1. La2NiSiSe6 (P4/mmm), at 5 GPa: PET-MAD-S 1.6 (machine-learned potential) volume per atom 21.0 Å3/atom
2. ZnSiO₃ (zinc metasilicate) (Ibam), -0.75% biaxial strain parallel to (001): DFT (PBE) volume per atom 14.3 Å3/atom [lab value: unstrained ZnSiO3 (C2/c): volume = 11.05 Å³/atom (diffraction)]
3. AlIn3As4 (P-43m): WC volume per atom 26.6 Å3/atom
4. Zr₂PbBaO₆ (Amm2), -2.4% biaxial strain parallel to (001): DFT (PBEsol) volume per atom 14.2 Å3/atom
5. ScBN₂ (Pmmn): SevenNet-l3i5 (machine-learned potential) volume per atom 9.9 Å3/atom
6. SnC (tin monocarbide) (P6₃mc): DFT (PBE) volume per atom 16.8 Å3/atom
7. Cu₂PbO₃ (Cmmm): DFT (PBEsol) volume per atom 13.5 Å3/atom
8. ZnCdSe₂ (R3m), +1% biaxial strain parallel to (0001): PET-OMAD-S+D3(BJ) (machine-learned potential) volume per atom 24.7 Å3/atom
9. NbTaSrLi₂O₇ (I4mm): SevenNet-l3i5 (machine-learned potential) volume per atom 12.3 Å3/atom
10. BiSbTe₃ (Immm): DFT (PBEsol) volume per atom 31.7 Å3/atom
11. GeO₂ (germanium(IV) oxide) (I4₁/amd): MACE-MPA-0 (machine-learned potential) volume per atom 10.8 Å3/atom [lab value: GeO2 (P42/mnm): volume = 9.20 Å³/atom (diffraction)]
12. Nb₂TaP₃ (Immm): DFT (PBE) volume per atom 16.4 Å3/atom
13. Bi₂Sn₂Au₃ (Cm), at 9 GPa: SevenNet-0 (machine-learned potential) volume per atom 22.9 Å3/atom
14. Al₄Cd₁₂Fe₁₂Mg (I4̄3m): DFT (PBE) volume per atom 16.6 Å3/atom
15. L11 NiCu (R-3m): r²SCAN+rVV10 volume per atom 10.7 Å3/atom
16. Zr5C2N3 (R-3m): DFT (PBE) volume per atom 12.5 Å3/atom
17. Ba2ZrTiO6 (P4/mmm), -0.8% uniaxial strain along [110]: SevenNet-l3i5 (machine-learned potential) volume per atom 14.3 Å3/atom
18. Hf2NbN3 (I4/mmm): PET-OMAD-S (machine-learned potential) volume per atom 11.1 Å3/atom
19. Ga₇N₆As (R3m): PET-OMAD-S (machine-learned potential) volume per atom 12.6 Å3/atom
20. SnPbBa₂O₆ (P4/mmm), +1% [110] uniaxial strain: PET-OMAD-S (machine-learned potential) volume per atom 15.0 Å3/atom
21. AlGa₂N₃ (P3m1), P3m1 ordered phase, 17% dissimilar pairs: MACE-MPA-0 (machine-learned potential) volume per atom 11.3 Å3/atom
22. WZrYbO₆ (P4mm): PET-OMat-S (machine-learned potential) volume per atom 14.2 Å3/atom
23. Cd5Se2Te3 (I-4m2), at 4 GPa: DFT (PBE) volume per atom 30.8 Å3/atom
24. Na₂Si₂O₅ (disodium disilicate) (P4/mmm), +0.5% biaxial strain parallel to (100): DFT (PBE) volume per atom 9.9 Å3/atom [lab value: unstrained Na2Si2O5 (P21/c): volume = 13.09 Å³/atom (diffraction)]